{"compound": "Sr2MgH6", "system": "film with its surfaces parallel to the (10-10) planes, ~9 Å thick, indexed on the ordered crystal's axes, outermost H replaced by I", "method": "HSE06@PBE", "theoretical direct gap E_g,dir [eV]": 3.017}
{"compound": "MoO3-II", "space_group": "P21/m", "experimental value": "MoO3 (orthorhombic alpha-MoO3, Pnma): smallest direct gap = 3.2 eV (nanostructure, diffuse reflectance spectroscopy)", "method": "HSEsol", "theoretical direct gap E_g,dir [eV]": 4.201}
{"compound": "monoclinic Cu2SnS3(010)", "system": "17.1 Å thick film", "method": "HSE06 hybrid DFT", "theoretical direct gap E_g,dir [eV]": 0.886}
{"compound": "rhombohedral SnZnSe2", "space_group": "R3m", "system": "2D slab, 3-layer", "method": "DFT-LDA", "remark": "doubtful: the gap is so narrow that the bands may be crossed or inverted", "theoretical direct gap E_g,dir [eV]": 0.479}
{"compound": "monoclinic ordered WS1.25Se0.75", "space_group": "Cm", "method": "PBE+D3(BJ)", "theoretical direct gap E_g,dir [eV]": 1.089}
{"compound": "CsI", "system": "film with its surfaces parallel to the (001) planes, film thickness ~12 Å", "method": "HSE06@PBE", "theoretical direct gap E_g,dir [eV]": 4.779}
{"compound": "trigonal CdBeSeTe(11-20)", "space_group": "P3m1", "system": "6.2 Å thick film", "method": "GGA-PBE", "theoretical direct gap E_g,dir [eV]": 1.968}
{"compound": "trigonal Cd3S2Se", "space_group": "P-3m1", "method": "r2SCAN+D4", "theoretical direct gap E_g,dir [eV]": 0.958}
{"compound": "InTaS2Se2", "space_group": "Pm", "system": "sheet, 2 layers", "method": "HSE06 hybrid DFT", "theoretical direct gap E_g,dir [eV]": 0.630}
{"compound": "trigonal Li3LaCSe(11-20)", "space_group": "P3m1", "system": "6.1 Å thick film", "method": "HSE06@PBE", "theoretical direct gap E_g,dir [eV]": 1.687}
{"compound": "orthorhombic Cd2HgSSe2(100)", "space_group": "Imm2", "system": "8.5 Å thick film", "method": "r2SCAN meta-GGA", "theoretical direct gap E_g,dir [eV]": 1.444}
{"compound": "monoclinic Cu2GeS3", "space_group": "Cc", "system": "(010) surface, 5.7 Å film", "experimental value": "bulk Cu2GeS3 (Cc): band gap = 1.59 eV (exciton photoluminescence)", "method": "B3LYP", "theoretical direct gap E_g,dir [eV]": 1.796}
{"compound": "hexagonal-diamond Ge(10-11)", "system": "7.8 Å film with H-terminated surfaces", "method": "DFT-LDA", "theoretical direct gap E_g,dir [eV]": 0.891}
{"compound": "monoclinic K3GaP2(110)", "space_group": "C2/c", "system": "21.8 Å thick film", "method": "HSE06@PBE", "theoretical direct gap E_g,dir [eV]": 1.822}
{"compound": "monoclinic ordered Hf0.75Ti0.25S2", "space_group": "P2/m", "system": "2D slab, 2-layer", "method": "PBE+D3(BJ)", "theoretical direct gap E_g,dir [eV]": 0.577}
{"compound": "monoclinic ordered In0.25Ga0.25Al0.5P", "space_group": "Cm", "method": "HSE06@PBE", "theoretical direct gap E_g,dir [eV]": 2.348}